Q: What does HSEsol give for Ti₄C (space group Pm3̄m)?
A: The average DOS within approximately ±0.4 eV of the Fermi level is 1.059 states/eV per atom and the maximum phonon frequency at Γ (simulation cell) is 637.8 1/cm.

Q: What does HSE06 give for La₂AlGa (space group C2)?
A: The computed energy gap is 0.00 eV.

Task: estimate the HSE06 result for BaMgSe2O6 (space group R-3).
Answer: computed smallest direct gap 5.904 eV

Task: estimate the MACE-MPA-0 (machine-learned potential) result for B19 TiPt (+2% biaxial strain parallel to (001)).
Answer: lowest q = 0 optical phonon frequency ν_opt (minus sign if imaginary) 59.96 1/cm

Q: What does PBEsol give for MnFe2Al3 (space group P4/mmm)?
A: The mean atomic volume is 11.8 Å^3/atom.

Task: estimate the PBEsol result for Hf2SiC (space group P63/mmc) (on the lattice of Hf2SiN) (remark: without LO-TO splitting).
Answer: top zone-centre optical mode 627 1/cm

Q: What does PBEsol give for V₅RuSi₂ (space group P4̄m2)?
A: The bulk modulus K is 231 GPa.

Q: What does PBEsol give for TiRuAl₂ (space group P6̄m2)?
A: The c13 is 96.10 GPa, the c33 is 289.2 GPa, the c44 is 109.7 GPa, the Poisson's ratio (Voigt–Reuss–Hill average) is 0.256, the speed of sound (longitudinal, polycrystalline) is 6.824 km/s and the S-wave velocity of the polycrystalline material is 3.910 km/s.

Task: estimate the r²SCAN result for MnP-type WP (space group Pnma) (+2% biaxial strain parallel to (010)).
Answer: a 5.852 Å, cell parameter along the b axis 3.218 Å, unit cell dimension c 6.331 Å, crystallographic density Dx 11.97 g/cm^3, mean nearest-neighbour (NN) spacing 2.484 Å and d_min(P–first shell) 2.484 Å
In experiments on WP (Pnma), a = 5.717, b = 3.238, c = 6.219 Å (diffraction, on the paper's own axes). In experiments on unstrained WP (MnP type, Pnma), the density is 12.06 g/cm³ (direct density measurement).

Q: What does BEEF-vdW give for Li2AgCu2 (space group I4/mmm) (remark: doubtful: the cell and its end members may not have kept one structure)?
A: The formation energy referenced to the I4/mmm phases of Ag₃Cu₂ and Li₃Cu₂ is -107.2 meV per atom.

Task: estimate the r²SCAN result for In2Al2P3As (space group R3m) (+2% uniaxial strain along [0001], other dimensions held).
Answer: computed energy gap 1.20 eV

Q: What does rev-vdW-DF2 give for Ag₂CdGeSeSTe₂ (space group Cm)?
A: The average DOS within approximately ±0.2 eV of the Fermi level is 0.090 states/eV per atom.

Q: What does HSE06+D3 give for Bi₄As₂Se₃ (space group P3̄m1) (uniaxial strain ∥ [11̄00]: -2%)?
A: The computed smallest direct gap is 0.809 eV, the energy relative to the unstrained structure is 3.081 meV per atom and the uniaxial normal stress (compression negative) is -1.685 GPa.

Task: estimate the HSEsol result for fcc Ca (+3% axial strain along [111] at fixed cross-section).
Answer: average DOS within approximately ±0.2 eV of the Fermi level 0.966 states/eV per atom and average Fermi velocity 5.692 10⁵ m/s

Task: estimate the PBEsol result for AlPS₂Te₂ (space group P1) (remark: doubtful).
Answer: mean electronic dielectric constant ε∞ 9.232 and directionally averaged long-wavelength refractive index 3.038

Q: What does PBEsol give for CaAl2Si2-type BaCd₂As₂ (remark: without LO-TO splitting)?
A: The top zone-centre optical mode is 165 1/cm.

Task: estimate the SevenNet-0 (machine-learned potential) result for Sc4Al3GaO12 (space group P-1).
Answer: bulk modulus K 193 GPa

Q: What does GW (G₀W₀@r2SCAN) give for Ba₂MgSeO₆ (space group Fm3̄m)?
A: The computed smallest direct gap is 3.371 eV.

Q: What does r2SCAN+D4 give for La₂AlCd (space group P4/mmm) (using the La₂InCd cell parameters)?
A: The average DOS within approximately ±0.2 eV of the Fermi level is 0.690 states/eV per atom and the average Fermi velocity is 3.066 10⁵ m/s.

Task: estimate the PET-OMat-S (machine-learned potential) result for Ti₂In (space group Cmcm).
Answer: mean atomic volume 18.6 Å^3/atom

Q: What does PBEsol give for SrSnO₃ (space group C2/m)?
A: The formation energy is -2.22 eV atom⁻¹.

Task: estimate the r2SCAN+D4 result for AlInSi2O7 (space group C2).
Answer: formation energy referenced to the C2/m phases of In₂Si₂O₇ and Al₂Si₂O₇ -8.708 meV per atom

Task: estimate the BEEF-vdW result for ScPd₂ (space group Fddd).
Answer: formation energy -0.83 eV atom⁻¹

Q: What does SevenNet-l3i5 (machine-learned potential) give for Mg₂Zn₃Se₄Te (space group R3m) (uniaxial strain ∥ [11̄00]: -3.6%)?
A: The lowest q = 0 optical phonon frequency ν_opt (minus sign if imaginary) is 23.96 1/cm.

Q: What does r²SCAN give for GdPt₅Al₂ (space group I4/mmm)?
A: The mean atomic volume is 15.9 Å^3/atom.

Q: What does HSE06 give for Sr₂MnO₂Cl₂ (space group I4/mmm) (uniaxial strain ∥ [001]: +0.8%)?
A: The net spin moment is 0.71 Bohr magnetons per atom.

Task: estimate the PET-OMAD-S (machine-learned potential) result for hexagonal CdS (-2.25% axial strain along [11̄00] at fixed cross-section).
Answer: energy relative to the unstrained structure 3.276 meV per atom and uniaxial normal stress (compression negative) -1.899 GPa

Q: What does r2SCAN+D4 give for RbSrTlCl₆ (space group P312)?
A: The mean atomic volume is 34.2 Å^3/atom.

Task: estimate the optPBE-vdW result for MgZn2S3 (space group P3m1).
Answer: computed smallest direct gap 2.219 eV

Task: estimate the PBEsol result for Ni₂CuSn (space group I4/mmm) (+2% biaxial strain parallel to (001)).
Answer: lowest q = 0 optical phonon frequency ν_opt (minus sign if imaginary) 153.7 1/cm

Q: What does optB88-vdW give for HfSn₂S₆ (space group R3̄)?
A: The formation energy is -0.95 eV atom⁻¹.

Q: What does PBEsol give for NaCaCdSb (space group F4̄3m) (remark: doubtful: the gap is so narrow that the bands may be inverted)?
A: The electron effective mass m* is 0.20 m_0.